First-principles data

Within r²SCAN, orthorhombic BeSrAs2 [Imm2] is found to have a formation energy from the elements of -0.81 eV/atom.

Experiment gives Cu2GeSe3 (Cc) a formation enthalpy of -173.9 kJ/mol (powder, 298 K, EMF with a solid Cu+ electrolyte). triclinic Cu2GeSe3 [P1] was studied in r²SCAN, where its formation energy from the elements equals -0.22 eV/atom.

Within HSE, monoclinic NiLa2H6 [P21/m] is found to have a calculated VBM–CBM gap of 1.36 eV.

Within GW (G0W0 from r²SCAN), tetragonal ordered ZnTe0.25S0.75 [I-42m] (start: r²SCAN) is found to have a calculated VBM–CBM gap of 3.08 eV.